DFT results

Q: What does PET-OMat-S (machine-learned potential) give for a neutral silicon-site vacancy (V_Si) in ordered Sn₀.₂₅Ge₀.₂₅Si₀.₅O₂ (space group P-4) (48-atom cell, μi = μi(pure element))?
A: The defect formation enthalpy ΔHf is 14.26 eV.

Q: What does DFT-HSE06 give for a (010) film of ordered InP₀.₄Sb₀.₆ (ca. 9 Å thick, in the ordered crystal's own setting, outermost In sites occupied by Al)?
A: The N(E) within ~0.2 eV of EF is 0.329 states/eV per atom.

Q: What does HSEsol give for the (010) face of As2 Ca2 Cd1 (space group Cmc2₁) (16.2 Å thick)?
A: The calculated Eg^dir is 1.199 eV.
As measured, bulk As2 Ca2 Cd1 (Cmc21) has a band gap of 1.0 eV (UV/vis absorption).

Q: What does DFT-HSE06 give for the (010) surface of Sc6ZnSe5 (space group C2/m) (17.2 Å film)?
A: The N(E) within ~0.2 eV of EF is 0.325 states/eV per atom.

Task: estimate the DFT-r2SCAN result for a neutral titanium-site vacancy (V_Ti) in Ag1 Al2 Ti1 (space group P4/mmm) (32-site supercell).
Answer: N(E) within ~0.4 eV of EF 0.450 states/eV per atom

Task: estimate the DFT (LDA) result for the (001) face of Bi1 Ga1 O3 (space group Pnma) (10.8 Å thick) (remark: doubtful: the cells may differ in a second way, such as a distortion that only some of them made, so their differences needn't come from the stated change).
Answer: EA 2.52 eV

Task: estimate the B3PW91 result for a neutral At vacancy in MnAt2 (space group C2/m) (36-atom cell).
Answer: largest local spin magnetic moment μ_spin 4.537 Bohr magnetons

Task: estimate the DFT (LDA) result for S substituting for O in La3BiO (space group R-3m) (1 in 9).
Answer: N(E) within ~0.4 eV of EF 1.000 states/eV per atom

Q: What does r²SCAN+SOC give for the (110) surface of Sn3Te (space group P4/mmm) (12.3 Å film)?
A: The WF is 4.05 eV.

Q: What does DFT-r2SCAN give for Al4 Pt1 Rh3 (space group Pmmm)?
A: The N(E) within ~0.4 eV of EF is 0.290 states/eV per atom.

Task: estimate the WC result for the (110) face of L10 CoNi (6.9 Å thick) (remark: doubtful: it includes the strain energy of another functional's geometry).
Answer: surface energy γ 3.00 J/m²

Task: estimate the DFT-PBEsol result for the (100) surface of Sr2MgRhO6 (space group I4/m) (5.5 Å film) (remark: not the ground state).
Answer: EA 5.69 eV

Task: estimate the HSE06+D3(BJ) result for P substituting for Se (site 3 of 4) in AsSe2 (space group C2/m) (1 in 24) (remark: doubtful: it includes the strain energy of another functional's geometry).
Answer: substitution energy 0.81 eV

Task: estimate the DFT-r2SCAN result for La1 Pd12 Y3 (space group P4/mmm).
Answer: cell length a 4.123 angstrom and cell parameter along the c axis 16.47 angstrom

Task: estimate the DFT-r2SCAN result for B1 Ca1 Co4 Ga3 Sr1 (space group C2).
Answer: enthalpy of formation -0.16 eV/atom

Task: estimate the DFT-r2SCAN result for a neutral fluorine-site vacancy (V_F) (site 1 of 6) in Cu1 F11 Na1 Zr2 (space group P-1) (30-site supercell).
Answer: average nearest-neighbor outward relaxation at the defect site 0.002 angstrom and largest displacement magnitude among host-lattice atoms 1.995 angstrom

Task: estimate the r²SCAN-L result for Ru2 Ta1 Ti1 (space group Cmmm).
Answer: N(E) within ~0.4 eV of EF 1.029 states/eV per atom

Q: What does DFT-PBEsol give for neutral antisite copper on the ruthenium sublattice (Cu_Ru) (site 1 of 3) in Cu2 Ru3 Ta1 Ti4 (space group Cm) (30-site supercell)?
A: The N(E) within ~0.4 eV of EF is 0.715 states/eV per atom.

Q: What does HSE06+D3(BJ) give for a sheet of ordered TiS₀.₅Te₁.₅ (space group Pm) (2-layer-thick film)?
A: The N(E) within ~0.2 eV of EF is 0.224 states/eV per atom.

Q: What does DFT-HSE06 give for the (010) face of Be2 Mg1 Te3 (space group Cc) (18.9 Å thick)?
A: The EA is 3.03 eV.

Task: estimate the DFT (LDA) result for ordered In₀.₅Ga₀.₅AlBSb₃ (space group C2).
Answer: cell volume per atom 25.3 Å3/atom

Q: What does DFT-r2SCAN give for the (110) face of ordered IrIn₀.₅Ga₀.₅ (space group P4/mmm) (6.3 Å thick)?
A: The surface energy γ is 1.67 J/m².

Task: estimate the PET-OMAD-S (machine-learned potential) result for Ag1 Ga1 Sc2 (space group P4/mmm).
Answer: cell volume per atom 18.8 Å3/atom

Task: estimate the optB88-vdW result for the (11-20) surface of FePt2Ni2 (space group R3m) (8.0 Å film).
Answer: WF 4.68 eV